Simulation summary

Q: What does DD-RSH-CAM give for Cd2Zn4S3Se3 in No. 156?
A: The calculated band gap E_g is 2.22 eV.

Q: What does PBEsol+SOC give for Sc2MnRu2Sn in P-3m1?
A: The calculated band gap E_g is 0.00 eV.

Q: What does r²SCAN give for chalcopyrite ZnGeSb2?
A: The calculated band gap E_g is 0.15 eV.

Experimentally, LiZnAs (F-43m) has a band gap of 1.51 eV (300 K, optical absorption edge).
Q: What does HSE06 give for half-Heusler lithium zinc arsenide in No. 216?
A: The calculated band gap E_g is 1.61 eV.

Task: estimate the mBEEF result for MgLa2SiO6 in No. 87.
Answer: calculated band gap E_g 4.24 eV

Experimentally, MgSnO3 (phase not stated) has an optical gap of 3.38 eV (film, direct allowed, spray-deposited from 1:1 Mg:Sn solution, annealed at 500 C, Tauc plot).
Task: estimate the HSE06 result for ilmenite-type magnesium metastannate in No. 148.
Answer: calculated band gap E_g 4.51 eV

Q: What does sX-LDA give for SnPb3CGe3 in P3m1?
A: The calculated band gap E_g is 0.00 eV.

Task: estimate the HSE06 result for PbGe3O8 in No. 10.
Answer: calculated band gap E_g 2.06 eV

Q: What does HSE06 give for Au2ZnSiTe4 in I-42m?
A: The calculated band gap E_g is 0.29 eV.

Experiment gives GaAlO3 (alloy, R-3c) a band gap of 6.45 eV (film, XPS energy-loss onset).
Q: What does r²SCAN give for GaAlO3 in R-3?
A: The calculated band gap E_g is 4.92 eV.

Task: estimate the sX-LDA result for CdY2ScN in No. 123 (constrained to the MgY2ScN lattice).
Answer: calculated band gap E_g 0.00 eV

Q: What does HSE06 give for BaPdCuGa in No. 160 (biaxially strained by -3% in the (0001) plane)?
A: The calculated band gap E_g is 0.00 eV.

Task: estimate the GGA-PBEsol result for Heusler ScNi2Sn.
Answer: calculated band gap E_g 0.00 eV

Q: What does r2SCAN+rVV10 give for LiPbBr3 in No. 11?
A: The calculated band gap E_g is 3.28 eV.

Q: What does TASK give for Ti2Pd2GeSi in No. 160?
A: The calculated band gap E_g is 0.89 eV.

Task: estimate the GGA-PBEsol result for NbMoPd in P4/nmm.
Answer: calculated band gap E_g 0.00 eV

Task: estimate the SCAN+rVV10 result for RbAgGaF6 in C2.
Answer: calculated band gap E_g 0.00 eV

Q: What does HSE06 give for RhIr2Al3 in No. 123?
A: The calculated band gap E_g is 0.00 eV.

Task: estimate the HSEsol result for La6As2Se3S in C2.
Answer: calculated band gap E_g 0.00 eV

Q: What does HSEsol give for MgCd3SeSTe2 in No. 6?
A: The calculated band gap E_g is 1.48 eV.

When unstrained TeO2 (α, P41212) is measured, the optical gap is 3.75 eV.
Q: What does GLLB-SC give for tellurium dioxide (TeO2) in No. 43 (uniaxial strain ε = +1% along [010])?
A: The calculated band gap E_g is 5.40 eV.

Task: estimate the HSE06 result for distrontium germanide (Sr2Ge) in No. 225 (uniaxial strain ε = -0.5% along [111]).
Answer: calculated band gap E_g 0.76 eV

Task: estimate the HSE06 result for scheelite-type calcium tungstate (+2.25% shear, axes [001] and [110]).
Answer: calculated band gap E_g 5.71 eV

When YOF (R-3m) is measured, the band gap is 7.2 eV (powder).
Q: What does HISS give for yttrium oxyfluoride (YOF) in No. 129?
A: The calculated band gap E_g is 5.21 eV.